DFT results

* CuAg2CaF8 (I-4), using the BaAg2CuF8 cell parameters: PBEsol calculated band-gap energy 0.00 eV
* SnTiTe4 (P2/m): PBEsol+DMFT calculated band-gap energy 0.00 eV
* ZrPtSe3Te (Pm), +0.75% uniaxial strain parallel to [001]: HSE06 (remark: doubtful) calculated band-gap energy 0.30 eV
* ZrSeTe (P21/m): HSE06+D3(BJ) (remark: doubtful) calculated band-gap energy 0.20 eV
* BiMnO4 (I41/amd), parallel magnetic moments: r2SCAN calculated band-gap energy 0.00 eV
* PbGeAl2F10 (C2), using the PbGeGa2F10 cell parameters: DSH calculated band-gap energy 8.61 eV
* NiCoRu6Mo4 (Cm), +0.75% uniaxial strain parallel to [001]: r2SCAN calculated band-gap energy 0.00 eV
* PdGa5 (I4/mcm), +4.5% shear strain between [110] and [001]: MVS calculated band-gap energy 0.00 eV; vs experimental value: unstrained PdGa5 (I4/mcm): band gap = 0 eV (a metal, no gap)
* Cd2Mg2RbKCs2Sb4 (Fmm2), +2.4% uniaxial strain parallel to [100]: HSE06 calculated band-gap energy 0.73 eV
* SnWSeS3, nanosheet: HSE06 calculated band-gap energy 0.00 eV
* PtCo4Ti (F-43m), biaxial ε_∥ = -0.5%, (111) plane: OFR2 (remark: doubtful) calculated band-gap energy 0.00 eV
* V2WTaS8 (Pmm2), spin-restricted: BEEF-vdW calculated band-gap energy 0.00 eV
* silver(I) cyanide (R3m), biaxial ε_∥ = +1%, (11-20) plane: TPSSh calculated band-gap energy 4.33 eV
* CdI2-type palladium ditelluride, under +2.25% shear between [0001] and [1-100]: HSE06 calculated band-gap energy 0.00 eV; vs experimental value: unstrained PdTe2 (C6, P-3m1): band gap = 0 eV (a metal, no gap)
* Ga2Se2S (Cm), using the Sb2Se2S cell parameters: sX-LDA (remark: doubtful: a control may not isolate what it is meant to, or may not be quite as described) calculated band-gap energy 0.80 eV
* α-tricadmium diphosphide (P42/nmc): HSE06 calculated band-gap energy 0.76 eV; vs experimental value: band gap = 0.55 eV (tetragonal, low (cryogenic) temperature)